## ReSSe [No. 164]
DFT-LDA results
bulk modulus: 63 GPa

## TaTiN<sub>2</sub> [No. 8]
r2SCAN meta-GGA results
density: 8.486 g/cm³
mean distance to the nearest neighbour: 1.986 Å
lattice constant a: 12.72 Å
lattice constant b: 3.159 Å
lattice constant c: 5.551 Å
β of the conventional cell: 115.7 °

## tetragonal SrTiO3 [I4/mcm], -2% biaxial strain in the (001) plane
MACE-MPA-0+D3(BJ) (machine-learned potential) results
energy relative to the unstrained cell: 9.612 meV/atom
mean in-plane stress, positive in tension: -6.530 GPa

## ordered Mg<sub>1.5</sub>Zn<sub>0.5</sub>SiO<sub>4</sub> [No. 166], under biaxial strain of +2.4% in the (0001) plane
HSE06@PBE results
computed smallest direct gap: 4.925 eV

## InGaNAs [No. 156]
DFT (PBE) results
density: 5.750 g/cm³
mean distance to the nearest neighbour: 2.277 Å
lattice constant a: 3.713 Å
lattice constant c: 6.613 Å
mean distance from the N site to its 4 nearest neighbours: 2.193 Å

## Ti2Ta2NbVC6 [Amm2], -3% uniaxial strain along [001]
r2SCAN meta-GGA results
longest distance from Ta to its first shell of neighbours: 2.211 Å
mean transverse strain: 0.569 %

## bismuth sodium titanate (NaBiTi<sub>2</sub>O<sub>6</sub>) [No. 225]
HSE03 results
computed band gap: 2.60 eV
expt.: Bi0.5Na0.5TiO3 (rhombohedral perovskite, R3c): band gap = 3.3 eV

## ordered In<sub>0.5</sub>Ga<sub>0.5</sub>N [No. 26]
DFT-LDA results
computed band gap: 0.60 eV
expt.: In0.5Ga0.5N (alloy, wurtzite, P63mc): band gap = 1.75 eV (film, 295 K, optical absorption)

## Pb<sub>5</sub>Ge<sub>11</sub> [No. 156], under biaxial strain of +2% in the (0001) plane
PET-OMat-S (machine-learned potential) results
volume: 30.8 Å³/atom

## NaAg<sub>4</sub>Cl<sub>5</sub> [No. 12]
GFN1-xTB (tight binding) results
shear modulus (Hill average): 8.51 GPa
Young's modulus (Hill average): 23.75 GPa

## InScO<sub>3</sub> [No. 156]
LAK results
lowest optical phonon at the zone centre (negative if imaginary): 112.8 cm⁻¹

## ordered Hf<sub>0.5</sub>Zr<sub>0.5</sub>GeO<sub>4</sub> [No. 82]
PET-MAD-S 1.6 (machine-learned potential) results
volume: 10.4 Å³/atom

## spinel cadmium indate, under biaxial strain of +0.8% in the (001) plane
PET-MAD-S 1.6 (machine-learned potential) results
energy relative to the unstrained cell: 0.696 meV/atom
mean in-plane stress, positive in tension: 0.996 GPa

## V2ZrTiS8, sheet
DFT (PBEsol) results
net magnetic moment: 0.17 μB/atom

## ordered Hf<sub>0.25</sub>Zr<sub>0.75</sub>S<sub>2</sub> [No. 38]
AM05 results
computed smallest direct gap: 0.849 eV

## zincblende tin carbide
PET-MAD-S 1.6+D3(BJ) (machine-learned potential) results
volume: 15.9 Å³/atom

## AuAgSn<sub>8</sub> [No. 21], under biaxial strain of +1.5% in the (001) plane
SevenNet-l3i5 (machine-learned potential) results
energy relative to the unstrained cell: 1.881 meV/atom
mean in-plane stress, positive in tension: 0.740 GPa

## MnGa2S4 [I-4], spins ferromagnetic
DFT (PBE) results
remark: doubtful: it includes the strain energy of another functional's geometry
formation energy: -0.70 eV/atom

## ordered Mg<sub>0.75</sub>Hg<sub>0.25</sub>O [No. 8]
DFT-LDA results
volume: 12.9 Å³/atom

## cadmium stannate (Cd<sub>2</sub>SnO<sub>4</sub>) [No. 55]
SevenNet-l3i5 (machine-learned potential) results
remark: without LO-TO splitting
highest zone-center phonon frequency: 562 cm-1

## CdFeOTe [No. 65]
DFT (PBE) results
density of states within about 0.4 eV of the Fermi level: 0.809 states/eV per atom
largest spin moment on one atom: 2.859 μB

## tantalum carbide (TaC) [No. 225], cell parameters taken from ZrC
DFT (PBEsol) results
density of states at the Fermi level: 0.371 states/eV per atom
mean Fermi velocity: 8.701 10⁵ m/s

## SnSSe [No. 156]
GW (G0W0 from PBE) results
computed smallest direct gap: 1.468 eV

## B<sub>2</sub>NP [No. 160]
WC results
computed band gap: 0.32 eV